CuFe3PtNi (space group Pm); DFT (PBEsol); net moment: 1.5 μB/atom
Mn4FePtNi4 (space group No. 83); PET-OMat-S (machine-learned potential); elastic constant C44: 94.43 GPa; Poisson's ratio (Hill average): 0.396; longitudinal speed of sound in a polycrystal: 4.786 km/s; transverse speed of sound in a polycrystal: 1.989 km/s; elastic Debye temperature: 286.8 K
Mn3B (space group No. 62); SCAN; density of states within about 0.4 eV of the Fermi level: 0.546 states/eV per atom; spin polarisation near the Fermi level: -29.65 %; largest spin moment on one atom: 3.387 μB
10H-ZnS; GW (G0W0@r2SCAN) (remark: doubtful: the k-mesh, or the interpolation on it, may be too coarse); computed band gap: 3.5 eV; vs expt.: ZnS (zincblende, F-43m): band gap = 3.7 eV (300 K)
BaSiAs2O8 (space group No. 12); SevenNet-0 (machine-learned potential); volume: 14 Å³/atom
AuZn2Ge (space group No. 123); hybrid DFT (HSE06); computed band gap: 0.0 eV
Ti3CrN4 (space group No. 166); DFT (r2SCAN) (remark: doubtful: it includes the strain energy of another functional's geometry); energy of formation: -1.7 eV/atom
Ag7AuAl2Sb (space group No. 8); MACE-MPA-0 (machine-learned potential); shear modulus (Hill average): 18.87 GPa; Young's modulus (Hill average): 52.31 GPa; Poisson's ratio (Hill average): 0.386; longitudinal speed of sound in a polycrystal: 3.297 km/s; transverse speed of sound in a polycrystal: 1.419 km/s; elastic Debye temperature: 181.6 K
CuC4P3 (space group No. 46); rev-vdW-DF2; energy of formation: 0.9 eV/atom
TaW2ReS8 (space group No. 8); rev-vdW-DF2; volume: 18 Å³/atom
Sr5O4Se (space group No. 12); DFT (r2SCAN); energy of formation: -2.8 eV/atom
HfMoS3Te (space group No. 156), at the lattice parameters of HfZrS3Te; rev-vdW-DF2 (remark: doubtful: the average over energy may be far from the value at the Fermi level itself, and can even change the other way); density of states within about 0.2 eV of the Fermi level: 0.556 states/eV per atom
Mo2In2C (space group No. 194); BEEF-vdW; density of states within about 0.2 eV of the Fermi level: 0.529 states/eV per atom
MgSn3PbSe5 (space group No. 8), under uniaxial strain of +1% in the [001] direction; hybrid DFT (HSE06); computed band gap: 0.4 eV
C2H2N2S2 (space group No. 61), under 4.5 GPa pressure; CHGNet 0.3.0+D3(BJ) (machine-learned potential); volume: 10 Å³/atom; vs expt.: C2H2N2S2 (Pbca) at ambient pressure: volume = 14.53 Å³/atom (296 K, diffraction)
EuMgSb (space group No. 139); MACE-MPA-0 (machine-learned potential) (remark: without LO-TO splitting); top optical phonon: 200 cm-1